Calculated properties

With DFT-LDA, we obtain for HfZr2TiN4 (space group Pmm2) a mean atomic volume of 11 Å^3/atom. Calculations on MgZnO2 (space group P-6m2) (+0.8% uniaxial strain along [0001]) with rigid-ion Morse (force field) yield a mean atomic volume of 11 Å^3/atom. With GGA-PBE, we obtain for a sheet of NiO a lowest Γ-point phonon frequency excluding acoustic modes (imaginary reported as negative) of 237.7 cm⁻¹. With GGA-PBE, we obtain for Al1 N2 Sc1 (space group Cm) a computed minimum direct band gap of 2.886 eV. With MACE-MPA-0 (machine-learned potential), we obtain for Co1 Mn1 Ni1 Ru1 (space group Pmmm) (remark: without LO-TO splitting) a top zone-centre optical mode of 232 cm⁻¹. Calculations on Cr2 Nb1 O8 Ta1 (space group Amm2) with r²SCAN yield a magnetic moment of 0.0 μB/atom. With MACE-MPA-0 (machine-learned potential), we obtain for Co5 Ge3 Pt3 Si1 (space group P3m1) an enthalpy of formation of -0.2 eV/atom. Calculations on Cs1 Nb1 O6 W1 (space group Imma) ((100)-plane biaxial strain: +1.5%) with r²SCAN yield a m_e* of 0.80 mₑ. With GGA-PBE, we obtain for Pd1 Sb1 (space group Fm-3m) an enthalpy of formation of -0.2 eV/atom. Calculations on Ca1 Li1 Mg2 (space group P4/mmm) ((001)-plane biaxial strain: +3.6%) with SCAN (remark: doubtful) yield a strain energy per atom of 9.133 meV atom⁻¹. With GGA-PBE, we obtain for Al3 Cu1 Ti2 (space group Cm) ((010)-plane biaxial strain: -0.75%) a mean density of states in a window of roughly ±0.2 eV centred on E_F of 0.742 states/eV per atom. With GGA-PBEsol, we obtain for Mo1 N2 V1 (space group P4/mmm) (remark: doubtful: it includes the strain energy of another functional's geometry) an enthalpy of formation of -0.6 eV/atom. With rev-vdW-DF2, we obtain for Bi1 Sb1 Se4 Sn1 (space group R3m) a unit-cell edge length a of 4.140 Å, a c-axis length of 39.59 Å, a density of 6.488 g/cc and a mean NN distance of 2.871 Å. With GGA-PBE, we obtain for C4 Nb3 Zr1 (space group R-3m) ((0001)-plane biaxial strain: -1.5%) a strain perpendicular to the (0001) plane of 1.001 %. Calculations on Na2CO3 (space group C2/m) (-1% biaxial strain in the (010) plane) with GGA-PBE yield a m_e* of 0.61 mₑ. With GGA-PBE, we obtain for InBiGe2P4 (space group I-4) (on the lattice of NaBiGe2P4) a mean NN distance of 2.474 Å and a mean distance d_avg of the 4 nearest atoms from the In site of 2.724 Å. With rVV10, we obtain for γ-GaSe (space group R3m) (+1.5% biaxial strain in the (0001) plane, other dimensions held) a lowest Γ-point phonon frequency excluding acoustic modes (imaginary reported as negative) of 54.38 cm⁻¹. With r²SCAN, we obtain for Ru4GeSi (space group P-6m2) a computed E_gap of 0.0 eV. Calculations on Al1 Ga1 N1 P1 (space group Pmc2_1) ((001)-plane biaxial strain: +1.5%) with RPBE+D3 yield a strain energy per atom of 5.286 meV atom⁻¹ and a mean in-plane stress σ_∥ (positive = tensile) of 3.566 GPa. With CHGNet 0.3.0 (machine-learned potential), we obtain for CsCl-type RuSi (space group Pm-3m) a mean atomic volume of 13 Å^3/atom. With PBE0, we obtain for N3 Sc2 Y1 (space group P-3m1) (remark: doubtful: the step to a band edge, which was taken from another method's bands, may not hold here) a computed minimum direct band gap of 2.504 eV. With GGA-PBEsol, we obtain for a 2D slab of Mo1 S4 Zr1 (both in-plane lattice constants changed by +3.6%) a conduction band minimum below the vacuum level of 6.2 eV. With GGA-PBEsol, we obtain for Al4 Co2 Rh1 Ru1 (space group Pmm2) (+0.5% uniaxial strain parallel to [001]) a unit-cell edge length a of 2.923 Å, a b-axis length of 4.092 Å, a c-axis length of 16.44 Å, a density of 7.258 g/cc, a mean NN distance of 2.480 Å and a min. Co–1NN distance of 2.425 Å. With GGA-PBE, we obtain for O4 Si1 Sn1 (space group Cmmm) ((001) plane strained biaxially by +2.4%, remaining dimensions unchanged) a strain energy per atom of 15.48 meV atom⁻¹ and a mean in-plane stress σ_∥ (positive = tensile) of 9.924 GPa. Calculations on hexagonal-diamond Ge (space group P6_3/mmc) (+1% uniaxial strain parallel to [11-20]) with Tersoff (force field) yield a mean atomic volume of 23 Å^3/atom. Experimentally, unstrained Ge (Fd-3m) has a volume of 22.63 Å³/atom (diffraction). Calculations on Ba1 F4 Hg1 (space group R-3m) with GLLB-SC (remark: doubtful) yield a reciprocal of the direction-averaged inverse hole effective mass of 3.034 mₑ. Calculations on Al1 In1 S3 (space group Cm) (-2% uniaxial strain parallel to [010]) with revPBE+D3(BJ) yield a mean atomic volume of 20 Å^3/atom. Calculations on Co1 Ni2 Ru1 Si8 (space group Cmmm) (under 8 GPa pressure) with GFN1-xTB (tight binding) yield a mean atomic volume of 14 Å^3/atom. With GGA-PBE, we obtain for In2O (space group Pn-3m) a mean atomic volume of 22 Å^3/atom. Calculations on As1 Nb1 O4 (space group Pmn2_1) (+1.2% uniaxial strain parallel to [001]) with PBE+D3(BJ) yield a longest center-to-vertex distance in the O coordination polyhedron of 2.053 Å and an avg. transverse strain ε_T of -0.052 %. Calculations on Al8 Ba1 Zr1 (space group C2/m) (+3.6% uniaxial strain parallel to [010]) with r²SCAN yield a mean atomic volume of 21 Å^3/atom. Calculations on C3 Si1 (space group R3m) ((0001)-plane biaxial strain: +0.75%) with GGA-PBEsol yield a strain energy per atom of 1.821 meV atom⁻¹ and a mean in-plane stress σ_∥ (positive = tensile) of 4.889 GPa.